Simulation summary

Ti4Mn3Fe [I4/mmm], I4/mmm order with 42% unlike pairs | r2SCAN | formation enthalpy: -0.10 eV atom⁻¹
Co1 Fe1 Pd4 Si10 [C2/m] | PET-OMat-S (machine-learned potential) | cell volume per atom: 13.4 Å³/atom
Pd4 Ta1 [I4/m] | r2SCAN | cell volume per atom: 15.3 Å³/atom
Co1 Ga1 O6 Sr1 [P-31c] | PET-OMat-S (machine-learned potential) | Hill-averaged shear modulus GH: 29.84 GPa | E_Hill: 80.17 GPa | highest Γ-point phonon frequency of the simulation cell: 561.5 cm-1 | energy difference ΔE with respect to the P312 ordered configuration: -0.729 meV per atom | Poisson's ratio (Hill): 0.343 | aggregate compressional wave velocity VP: 5.378 km/s
C1 Hf4 N1 Si2 [P-3m1] | SOGGA | cell volume per atom: 14.7 Å³/atom
F6 H8 N2 Ti1 [P-3m1], at 1 GPa | HSE06+BSE | exciton binding energy (lowest direct state): 3.448 eV | optical gap (lowest bright exciton): 4.326 eV | photon energy at which the absorption coefficient reaches 10 μm⁻¹: 4.776 eV | power reflection coefficient at 589 nm: 5.488 % | 589 nm refractive index: 1.612
Bi8 O8 S1 Te3 [P4/mmm], +3% shear strain between [110] and [001] | HSE06 | computed minimum direct energy gap: 1.325 eV
Mo3Co2NiSi3 [P3m1] | r2SCAN | formation enthalpy: 0.06 eV atom⁻¹
Ga1 In1 Mg1 O4 [R3m], +1.6% biaxial strain in the (0001) plane | PBEsol0 | computed minimum direct energy gap: 4.333 eV
Ni3 Ta1 [P63/mmc] | r2SCAN | C33: 420.2 GPa | C44: 73.83 GPa | Poisson's ratio (Hill): 0.313 | aggregate compressional wave velocity VP: 5.564 km/s | speed of sound (shear waves, polycrystal): 2.901 km/s | elastic Debye temperature θD: 422.4 K
Hf4O4TeS3 [I4mm], I4mm order with 43% unlike pairs | HSE06+D3 | cell volume per atom: 16.6 Å³/atom
S1 Sn1 [P4/nmm], started as Cmce | rev-vdW-DF2 | total energy with respect to the P4/nmm structure: -0.67 meV per atom
Pd1 Ta4 [I4/m], at 10 GPa | PET-OMat-S (machine-learned potential) | cell volume per atom: 16.9 Å³/atom
Mg2 O6 Sb1 Y1 [R3], +2.4% shear strain between [0001] and [1-100] | PBEsol | elastic strain energy: 1.753 meV per atom | shear stress component: 1.981 GPa
Co1 Ga1 Ni2 [P4/mmm] | LDA | average DOS within approximately ±0.2 eV of the Fermi level: 1.026 states/eV per atom | ⟨vF⟩: 2.164 10⁵ m/s | spin polarisation near the Fermi level: -71.65 % | max. atomic spin moment ms: 1.228 μB
Ga2 S2 Se3 [Cm] | r2SCAN+D3(BJ) | electron effective mass m*: 0.25 m0
MnCo2Ge [Fm-3m] | HISS | computed band-gap energy: 0.00 eV; vs observed: band gap 0 eV (L21 Heusler, metallic, no gap)
Cu6 In1 Pt1 [P-6m2], at 7.5 GPa | r2SCAN | cell volume per atom: 12.6 Å³/atom
Au9 Ga2 Zn1 [P4/mmm] | PBEsol (remark: doubtful) | power reflection coefficient at 589 nm: 69.17 % | 589 nm refractive index: 1.480 | imaginary refractive index (589 nm): 3.613 | 193 nm refractive index: 1.358
Ni1 Si3 Ta1 [Cmmm] | r2SCAN | average DOS within approximately ±0.2 eV of the Fermi level: 0.446 states/eV per atom
SrLaAgSe3 [C2/m] | PET-OMAD-S (machine-learned potential) | lowest Γ-point phonon frequency excluding acoustic modes (imaginary reported as negative): 29.69 cm-1
Sr2CuO2I [R-3m] | PET-MAD-S 1.6 (machine-learned potential) | cell volume per atom: 23.9 Å³/atom
N2 O1 Sc1 Ta1 [P4mm], at 10 GPa | MACE-MPA-0 (machine-learned potential) | Hill-averaged shear modulus GH: 25.75 GPa | E_Hill: 69.83 GPa | C11: 240.1 GPa | C12: 84.36 GPa | C13: 99.99 GPa | C33: 68.74 GPa
Pt1 Rh2 Zr3 [P4/mmm] | r2SCAN (remark: doubtful) | average DOS within approximately ±0.2 eV of the Fermi level: 0.981 states/eV per atom